Computed values

Crystal & Method & V/N [A^3/atom] & measured \\
\hline
layered lithium cobalt oxide & PBEsol & 7.9 & volume = 8.04 Å³/atom (298 K, diffraction) \\